With DFT-r2SCAN, we obtain for the (01-1) surface of Bi16SnO19(SO3)7 (P1) (remark: perhaps lowered by a distortion) a γ_surf of 0.50 J/m².
Calculations on Sr8Ca15YSb16 (Cm) with HSEsol yield an average volume per atom of 35.2 Å3/atom.
Calculations on Sr2BN2I (P2_1/m) with PBEsol ΔSCF, scaled to measurement yield an estimated position of the lowest-energy 4f–5d absorption of trivalent cerium of 2.93 eV.
Calculations on spinel Y2CdSe4 with r2SCAN+rVV10 yield a bulk modulus B_0 of 60 GPa.
With HSEsol, we obtain for CeSiO4 (I41/amd) a calculated energy band gap of 3.44 eV.
Calculations on Hf5BN4 (I4/m) with DFT-r2SCAN (remark: 92% if the elements aren't told apart) yield an area fraction of the dominant facet family in the Wulff shape of 58 %.
Calculations on the Zr5CuBi3(0001) surface (P6_3/mcm) with DFT-PBEsol yield an E_vac − E_F of 3.45 eV.
With DFT-r2SCAN, we obtain for Ti4CO (I41md) a surface energy γ of the lowest-energy face in its most stable termination of 2.19 J/m².
Calculations on Sc3InS6 (R3) with DFT-r2SCAN yield an enthalpy of formation of -1.80 eV/atom.
Calculations on ScPdGa (Pnma) with DFT-r2SCAN yield an average volume per atom of 17.2 Å3/atom.
Calculations on tetragonal YC2 (I4/mmm) with DFT-PBEsol yield a calculated energy band gap of 0.00 eV. When YC2 (I4/mmm) is measured, the band gap is 0 eV (a metal, no gap).
Calculations on Sc35GaSb18P18 (P3m1) (without spin polarization) with DFT-r2SCAN yield an average volume per atom of 22.0 Å3/atom.
With DFT-r2SCAN, we obtain for the V(100) surface (Pm-3n) (remark: on (100)) a dissociation barrier of adsorbed H2O (r2SCAN) of 0.23 eV, an E_TS(H2O dissociation, r²SCAN) of -0.795 eV and an E_FS(H2O dissociation, adjacent fragments, r²SCAN) of -3.21 eV.
Calculations on LaIn3Al8Sb12 (P1) with HSEsol yield a calculated energy gap including spin-orbit interaction of 0.83 eV, a crystal density of 4.92 g/cc and a formation energy with respect to competing phases of 85 meV/atom.
With DFT-r2SCAN, we obtain for TmTa2Fe9 (R-3m) an average volume per atom of 13.7 Å3/atom.
Calculations on ZnGeTeO6 (P312) with G0W0 with the Bethe-Salpeter equation (from r2SCAN) yield a lowest direct exciton energy (G0W0+BSE) of 4.46 eV and a calculated electron–hole binding energy counted in the optical gap E_opt of 0.27 eV.
With B3LYP, we obtain for Ba7ZnTa16O48 (Cm) a magnetic moment of 0.00 μB/atom.
With r2SCAN+rVV10, we obtain for Sr8Sb4OF2 (I4/mmm) an average volume per atom of 28.7 Å3/atom.
With DFT-HSE06, we obtain for Zn2GaV3O11 (P-1) a calculated minimum direct band gap of 4.22 eV.
Calculations on Pd6Se (Pnma) with DFT-r2SCAN yield a crystal density of 10.68 g/cc, a formation energy with respect to competing phases of 81 meV/atom, a cohesion energy of 3.92 eV/atom and a density of states at the Fermi level of 0.67 per eV per atom.
With DFT-HSE06, we obtain for Hg2Nb2O7 pyrochlore a calculated minimum direct band gap of 2.63 eV.
Calculations on NaReO4 (I41/a) with DFT-HSE06 yield a calculated minimum direct band gap of 5.14 eV.
Calculations on ScCoSn (Pnma) with DFT-r2SCAN yield a shear modulus μ of 52 GPa and a modulus of elasticity of 130 GPa.
With DFT-r2SCAN, we obtain for PaPt3 (P6_3/mmc) an enthalpy of formation of -1.09 eV/atom.